First-principles data

Within r2SCAN meta-GGA, TaAs (space group Pnma) is found to have a calculated energy band gap of 0.00 eV.
Co3Ru2 (space group C2/m) was studied in mBEEF, where its calculated energy band gap equals 0.00 eV.
Within r2SCAN meta-GGA, NdBiSbO4I (space group I4/mmm) is found to have a calculated energy band gap of 0.87 eV.
Y7Pt2Se2 (space group Imm2) was studied in HSE06 hybrid DFT, where its calculated energy band gap equals 0.00 eV.
Ta2Nb9 (space group C2/m) was studied in vdW-DF2, where its calculated energy band gap equals 0.00 eV.
Within AM05, Al3CuGe2Mg3 (space group P-62m) is found to have a calculated energy band gap of 0.00 eV.
Sr4PbS5 (space group I4/mmm) was studied in r2SCAN+rVV10, where its calculated energy band gap equals 1.69 eV.
Within HSE06 hybrid DFT, Cs3Ho2Se6Y (space group C2/m) (remark: not the ground state) is found to have a calculated energy band gap of 2.58 eV.
Within HSE06 hybrid DFT, a (010)-oriented BiFrPb surface (space group Imm2) (10.8 Å thick film) is found to have a calculated energy band gap of 0.93 eV.
Within HSE06 hybrid DFT, a (10-11)-oriented AgPd4 surface (space group R-3m) (9.5 Å thick film) is found to have a calculated energy band gap of 0.00 eV.
MgSn2O3 (space group Pmm2) was studied in HSE06+D3, where its calculated energy band gap equals 1.32 eV.
Within HSE06+D3, a sheet of BrCl2Tl (space group Cm) (1L nanosheet) is found to have a calculated energy band gap of 3.31 eV.
Within DFT (PBEsol), a (10-10) film of gallium(III) fluoride (with a thickness of about 7 Å) is found to have a calculated energy band gap of 4.14 eV.
Within HSE06 hybrid DFT, a (10-10) film of Ni2InGa2 (about 11 Å thick (on the ordered crystal's own axes), with Pb for the outermost Ga) is found to have a calculated energy band gap of 0.00 eV.
Within HSE06 hybrid DFT, Al3As5BGa (space group Imm2) is found to have a calculated energy band gap of 1.54 eV.
The (100) surface of NaCuZrTe3 (space group Pnma) (22.1 Å film) was studied in DFT (PBEsol), where its calculated energy band gap equals 0.00 eV.
HfO6SiZn2 (space group R3) was studied in AK13, where its calculated energy band gap equals 4.64 eV.
a (110)-oriented HfPdTaTi surface (space group P4mm) (11.4 Å thick film) was studied in HSE06 hybrid DFT, where its calculated energy band gap equals 0.00 eV.
a (110)-oriented Ru4Ta5W surface (space group P4/mmm) (9.0 Å thick film) was studied in SOGGA, where its calculated energy band gap equals 0.00 eV.
Within HSE06+D3, cadmium diiodide (space group R-3m) is found to have a calculated energy band gap of 3.34 eV. In the lab, CdI2 (P63mc) shows a band gap of 3.2 eV (an indirect gap, at an unstated temperature, by optical absorption, on a single crystal).
Within HSE06 hybrid DFT, a (010)-oriented Ge5Si surface (space group P21/m) (H-terminated 4.0 Å slab) is found to have a calculated energy band gap of 2.70 eV.
a (110)-oriented Mo3V surface (space group Fm-3m) (8.7 Å thick film) was studied in HSE06 hybrid DFT, where its calculated energy band gap equals 0.00 eV.
Within r2SCAN meta-GGA, a (001) film of AlY (roughly 11 Å in thickness, outermost Al sites occupied by In) is found to have a calculated energy band gap of 0.00 eV.
Within MS0, phosphorus(V) bromide (space group Pbcm) is found to have a calculated energy band gap of 2.40 eV.